Simulation summary

With SOGGA, we obtain for BiBaK (#216) a Hill-averaged Poisson ratio of 0.303, an aggregate compressional wave velocity V_P of 2.581 km/s, a shear sound speed (polycrystalline) of 1.371 km/s and a Debye temperature from elastic constants of 126.7 K. With rev-vdW-DF2, we obtain for W3MoTe8 (#44) an atomic volume of 25.4 Å^3/atom. With BEEF-vdW, we obtain for GaRhGd (#189) a magnetic moment of 2.34 μB/atom. With rVV10, we obtain for C4H8N10O8 (#2) (at 1 GPa) an atomic volume of 9.2 Å^3/atom. Experimentally, C4H8N10O8 (P-1) at ambient pressure has a volume of 9.79 Å³/atom (296 K, diffraction). Calculations on ZnAg2GeS2Se2 (#42) with hybrid DFT (HSE06) yield a density of 5.117 g/cm^3, an average nearest-neighbor distance ⟨d_NN⟩ of 2.370 Å, a lattice parameter along the a axis of 7.672 Å, a b lattice parameter of 7.913 Å, a lattice constant c of 12.31 Å and an avg. NN distance at the Zn site (4 neighbors) of 2.443 Å. Calculations on V6ON5 (#139) with DFT-PBEsol yield an atomic volume of 9.9 Å^3/atom. Calculations on ZnBa2S3 (#62) (+1.6% biaxial strain in the (001) plane, other dimensions held) with hybrid DFT (HSE06) yield an average nearest-neighbor distance ⟨d_NN⟩ of 2.646 Å, a minimum first-shell distance around S of 2.322 Å and a d_max from S to its first coordination shell of 2.484 Å. With vdW-DF, we obtain for MoCu3RuNi3 (Cm) a density of states within about 0.4 eV of the Fermi energy of 0.991 states/eV per atom. With SCAN, we obtain for PbZnTe2 (R-3m) a density of states within about 0.2 eV of the Fermi energy of 0.156 states/eV per atom and an average Fermi velocity of 5.734 10⁵ m/s. With hybrid DFT (HSE06), we obtain for Ga2Cu3Ni3 (#47) (+3% biaxial strain in the (010) plane, other dimensions held) a density of states within about 0.2 eV of the Fermi energy of 0.208 states/eV per atom. With MACE-MPA-0+D3(BJ) (machine-learned potential), we obtain for AsAl2CNO (R-3m) a bulk modulus B_0 of 172 GPa. With r2SCAN+SOC, we obtain for ZrMoN2 (#187) a density of states within about 0.2 eV of the Fermi energy of 0.398 states/eV per atom. Calculations on CoIr3 (#139) (+2% uniaxial strain along [001]) with DFT (r2SCAN) yield a magnetic moment of 0.63 μB/atom. Calculations on V6GeGa (#200) (at 6 GPa) with PET-OMat-S (machine-learned potential) yield an atomic volume of 13.1 Å^3/atom. With PBEsol+DMFT, we obtain for BiGaCo2Nb2 (#122) a maximum long-time d-shell magnetic moment in the paramagnetic phase of 0.048 μB and a largest instantaneous d-electron local moment of 1.736 μB. Calculations on AgAsF4 (#31) (on the lattice of AgSbF4) with DFT (r2SCAN) yield a conduction-band effective mass of 0.72 m₀. With TPSSh, we obtain for SrO2 (Pnma) (+1.6% biaxial strain in the (001) plane, other dimensions held) a theoretical E_g (direct) of 4.380 eV and a median photon energy of the optical transitions of 11.15 eV. With r2SCAN+D3(BJ), we obtain for C4H8N2O2Se (#2) (remark: doubtful: the cell may not be fully relaxed) a conduction-band effective mass of 3.65 m₀. Calculations on HfSrBaS4 (#107) with hybrid DFT (HSE06) yield an atomic volume of 26.7 Å^3/atom. Calculations on Hg7Se5Te2 (R3m) with MACE-MPA-0 (machine-learned potential) yield a second-order elastic constant C44 of 12.31 GPa, a Hill-averaged Poisson ratio of 0.339, an aggregate compressional wave velocity V_P of 2.780 km/s, a shear sound speed (polycrystalline) of 1.372 km/s and a Debye temperature from elastic constants of 143.2 K. With r2SCAN+rVV10, we obtain for HfK2Br5I (#107) a median photon energy of the optical transitions of 7.883 eV. With DFT-PBEsol, we obtain for SnSi3O8 (#5) (+3% biaxial strain in the (001) plane) (remark: doubtful: the cell's symmetry or starting geometry may have kept it from a lower structure) a lowest q = 0 optical phonon frequency ν_opt (minus sign if imaginary) of 54.50 cm^-1. Calculations on Co3Ir (#221) with WC yield a magnetic moment of 1.34 μB/atom. With DFT (r2SCAN), we obtain for La3CaTe4 (#65) a density of 5.947 g/cm^3, an average nearest-neighbor distance ⟨d_NN⟩ of 3.207 Å, a lattice parameter along the a axis of 9.173 Å, a b lattice parameter of 12.93 Å, a lattice constant c of 4.555 Å and an avg. NN distance at the Ca site (6 neighbors) of 3.184 Å. With DFT (r2SCAN), we obtain for CuFeS3 (#148) (remark: doubtful: it includes the strain energy of another functional's geometry) a heat of formation of -0.23 eV/atom. Calculations on SnAlRu3Y (#187) with MGGAC (remark: doubtful) yield a density of states within about 0.2 eV of the Fermi energy of 1.052 states/eV per atom. With PBEsol+DMFT, we obtain for Co3Fe (#194) a maximum long-time d-shell magnetic moment in the paramagnetic phase of 1.800 μB, a largest instantaneous d-electron local moment of 2.396 μB and a ratio of the quasiparticle effective mass to the band mass of 2.675. With DFT-PBEsol, we obtain for HgK2SiTe4 (#121) (-0.75% uniaxial strain along [001]) an atomic volume of 31.9 Å^3/atom. Calculations on AlPb4Ca5 (#123) with PET-OMAD-S (machine-learned potential) yield a heat of formation of -0.49 eV/atom. Calculations on Cu2SrO2 (#141) (+2.25% uniaxial strain along [110], other dimensions held) with hybrid DFT (HSE06) yield a theoretical band-gap energy of 3.24 eV. As measured, unstrained Cu2SrO2 (tetragonal, I41/amd) has an optical gap of 3.3 eV (direct, approximate). Calculations on Zn5Pb2S4Se3 (#160) with DFT (r2SCAN) yield a heat of formation of -0.73 eV/atom. Calculations on Mn2SiGe (#4) (-1.6% biaxial strain in the (001) plane) with DFT (r2SCAN) (remark: doubtful) yield a total energy per atom referenced to zero strain of 6.612 meV per atom and an avg. in-plane stress (+ = tension) of -5.393 GPa.